Within GGA-PBE, an isolated sheet of ZrTe2 is found to have a density of states N(E) averaged over approximately EF ± 0.2 eV of 0.331 states/eV per atom. Within r2SCAN meta-GGA, TaSi5C6 (P3m1) (remark: doubtful: it includes the strain energy of another functional's geometry) is found to have an E_f of -0.20 eV per atom. Si-III (at p = 3 GPa) was studied in EDIP (force field), where its lowest q = 0 optical phonon frequency ν_opt (minus sign if imaginary) equals 87.91 cm^-1. Within GGA-PBEsol, Fe3Co2Ni7 (P-4m2) is found to have a computed energy gap of 0.00 eV. Within GGA-PBEsol, InAlAsBi (Pmm2) ((100) plane strained biaxially by -3%) is found to have a cell volume per atom of 28.7 A^3/atom. Within GGA-PBE, rock-salt InN (Fm-3m) (under uniaxial strain of +1.6% in the [001] direction) is found to have a cell volume per atom of 13.1 A^3/atom. Experimentally, unstrained InN (P63mc) has a volume of 15.39 Å³/atom (diffraction). w-BN (P6_3mc) (+1.5% axial strain along [0001] at fixed cross-section) was studied in GGA-PBEsol, where its average distance from each atom to its closest neighbor equals 1.562 Å, its shortest N–X distance (X in the first shell) equals 1.562 Å and its longest N bond length in the first coordination shell equals 1.599 Å. Within GGA-PBE, Pd2TeSeS2 (P21) (at 8 GPa) is found to have a density of states N(E) averaged over approximately EF ± 0.4 eV of 0.542 states/eV per atom.